## Na3Ba3P2Sb (space group P-62m)
DD-RSH-CAM results
computed energy gap: 1.7 eV

## Ga8As5Sb3 (space group R3m), on the lattice of Al8As5Sb3
DFT-PBEsol results
computed energy gap: 0.0 eV

## δ-Pd2Al3 (space group P-3m1), at 4.5 GPa
TM results
computed energy gap: 0.0 eV

## ScCd₂BiO₆ (space group R3)
DFT-HSE06 results
computed energy gap: 2.6 eV

## ScAu₂Ga (space group Fm3̄m)
BEEF-vdW results
computed energy gap: 0.0 eV

## TaHfMoRh (space group P4mm), on the lattice of TaNbMoRh
HSEsol results
computed energy gap: 0.0 eV

## alpha-nickel sulphide (space group P6₃/mmc)
SCAN+rVV10 results
computed energy gap: 0.0 eV
observed: band gap = 0.15 eV (hexagonal NiAs-type, low-temperature phase, single crystal, optical reflectivity)

## TiVMoPt (space group F4̄3m)
DFT-HSE06 results
computed energy gap: 0.0 eV

## RbIF (space group I4/mmm)
AM05 results
computed energy gap: 1.5 eV

## BeZnGe₂Sb₃P (space group P1)
DFT-r2SCAN results
computed energy gap: 0.4 eV

## ordered Ga₀.₂₅Al₀.₇₅As₀.₂₅Sb₀.₇₅ (space group Amm2), at 1 GPa
PBE0 results
computed energy gap: 1.2 eV

## β-gold monoselenide (space group C2/m), +1.5% uniaxial strain along [001], other dimensions held
r²SCAN-L results
computed energy gap: 0.0 eV
observed: unstrained AuSe (α, C2/m): band gap = 0.6 eV (bulk)

## ordered SbSeBr₀.₅Cl₀.₅ (space group Pm)
HSE03 results
computed energy gap: 1.3 eV

## ordered Sn₀.₅Ge₀.₂₅Si₀.₂₅O₂ (space group C2/m)
r²SCAN+rVV10 results
computed energy gap: 2.3 eV

## ZnSc₂GeN₄ (space group I4̄), on the lattice of ZnSc2SnN4
DFT-HSE06 results
computed energy gap: 3.8 eV

## CaSnSeO6 (space group P312)
DFT-HSE06 results
computed energy gap: 4.4 eV

## Ba3MgO (space group Pm-3m)
optB88-vdW results
computed energy gap: 0.0 eV

## CoNiF2Br2 (space group Pm)
r²SCAN+rVV10 results
computed energy gap: 1.7 eV

## zinc monosulfide (space group P3m1), +3.6% shear strain between [0001] and [1-100]
GW (G₀W₀@r²SCAN) results
computed energy gap: 3.6 eV
observed: unstrained ZnS (phase not stated): band gap = 3.7 eV (bulk)

## ordered Zn₀.₅Cd₀.₅At₂ (space group P222₁), +3.6% shear strain between [010] and [001]
DFT-HSE06 results
computed energy gap: 2.6 eV

## chalcopyrite BeSnP₂
HSE03 results
computed energy gap: 1.5 eV

## Y2TaNbSe8 (space group C2)
DFT-PBEsol results
computed energy gap: 0.0 eV

## AlB₆N₄P₃ (space group R3m), +3% biaxial strain in the (0001) plane, other dimensions held
vdW-DF-cx results
computed energy gap: 0.2 eV

## orthorhombic AgCNS (space group Pnnm), -2% biaxial strain in the (001) plane
DFT-HSE06 results
computed energy gap: 3.5 eV
observed: AgCNS (C2/c): band gap = 3.4 eV (powder, nanostructure, diffuse reflectance)